First-principles data

- ordered GaP0.25As0.25Sb0.5 (space group P3m1): HSE06 volume per atom 25 Å^3/atom
- Bi2Te3-type In2Te3 (space group R-3m), +4.5% uniaxial strain along [11-20]: optB88-vdW volume per atom 33 Å^3/atom; vs measured: unstrained In2Te3 (F-43m): volume 35.18 Å³/atom (diffraction)
- KGeO6I (space group P312), [1-100] axis strained uniaxially by +2.4%: optB88-vdW volume per atom 16 Å^3/atom
- strontium lead fluoride (SrPbF6) (space group R-3): r2SCAN0 volume per atom 21 Å^3/atom; vs measured: SrPbF6 (P42/mmc): volume 15.20 Å³/atom (diffraction)
- orthorhombic YInO3: PBEsol volume per atom 13 Å^3/atom; vs measured: YInO3 (P63cm): volume 13.86 Å³/atom (diffraction)
- intermetallic YScZn6 (space group P4/mmm): HSE06 volume per atom 17 Å^3/atom
- beryllium zinc sulfide (BeZnS2) (space group I-42d): HSE06 volume per atom 17 Å^3/atom
- YAlN2 (space group P3m1), -1.5% biaxial strain in the (10-10) plane: r2SCAN volume per atom 14 Å^3/atom
- W2IrCu (space group I4/mmm): MACE-MPA-0 (machine-learned potential) volume per atom 15 Å^3/atom
- rocksalt TiN: rSCAN volume per atom 9 Å^3/atom; vs measured: volume 9.49 Å³/atom (diffraction)
- Mg2Pb5S4Se3 (space group R3m): HISS volume per atom 25 Å^3/atom
- intermetallic BaSrAgBi (space group F-43m), +1.5% (111) biaxial strain: AM05 volume per atom 34 Å^3/atom
- intermetallic La2Al3Sn (space group Pmm2): r2SCAN volume per atom 26 Å^3/atom
- RbHS (space group Cmcm), -1% (001) biaxial strain: SevenNet-l3i5 (machine-learned potential) volume per atom 27 Å^3/atom
- TiP-type MoC, pressure: 12 GPa: r2SCAN+SOC volume per atom 10 Å^3/atom
- In2GaP3 (space group I-4m2), -1.5% biaxial strain in the (001) plane: LDA volume per atom 23 Å^3/atom
- RbSbO2 (space group C2/c): MACE-MPA-0 (machine-learned potential) volume per atom 22 Å^3/atom
- ordered RbIBr0.5Cl1.5 (space group R3m): r2SCAN volume per atom 35 Å^3/atom
- Ag3Tl3Te4Se2 (space group C2/m): r2SCAN volume per atom 27 Å^3/atom
- Li2TeBr6 (space group P-31m): MACE-MPA-0+D3(BJ) (machine-learned potential) volume per atom 27 Å^3/atom
- silver iodide (AgI) (space group Fm-3m): PBEsol volume per atom 27 Å^3/atom; vs measured: AgI (P6mm): volume 34.45 Å³/atom (diffraction)
- magnesium yttrium gallium silicide (Mg2Y6Ga3Si) (space group I4mm), -2.4% (001) biaxial strain: HSE06 volume per atom 23 Å^3/atom
- lanthanum niobium oxide (LaNbO4) (space group I41/a): r2SCAN+SOC volume per atom 14 Å^3/atom; vs measured: LaNbO4 (C2/c): volume 13.95 Å³/atom (diffraction)
- NiAs-type AlAs (space group P63/mmc), +1.2% (0001) biaxial strain: PBEsol volume per atom 18 Å^3/atom; vs measured: unstrained AlAs (F-43m): volume 22.67 Å³/atom (diffraction)